DFT results

At the r²SCAN level, a (121)-oriented Co4Ir surface in I4/m shows a meta-GGA (r2SCAN) adsorption energy for *H of -0.587 eV, a DFT-r2SCAN CO adsorption energy of -2.14 eV and an E_ads(H) − E_ads(CO) (r²SCAN) of 1.56 eV.
At the r²SCAN level, Ag8RhV7F48 in R-3 shows an elastic shear modulus of 8 GPa and a Young's modulus of elasticity of 21 GPa.
At the r²SCAN level, tantalum(II) oxide in Pm-3m (treated as non-magnetic) shows an average volume per atom of 12.4 Å³ per atom. As measured, TaO (Fm-3m) has a volume of 10.81 Å³/atom (diffraction).
According to r²SCAN, interstitial P in ScHf5 in P-62m has a binding energy of a single interstitial P atom of 1.61 eV, a relaxation volume of one P interstitial of 22.1 Å³ and a total magnetic moment of the cell with one extra P atom relative to the pristine cell of 0.00 Bohr magnetons.
At the r²SCAN+rVV10 level, Bi4GeSe4 in P-3m1 shows an elastic shear modulus of 20 GPa and a Young's modulus of elasticity of 52 GPa.
At the r²SCAN level, a (11-1)-oriented GaRuO4 surface in P21/c shows an ionization energy of 7.01 eV.
According to r²SCAN+rVV10, the (110) surface of Sc2RuRh in Fm-3m has a surface energy σ of 2.31 J m⁻².
At the r²SCAN level, LuAgSn in P-62m shows an E_f of -0.53 eV atom⁻¹.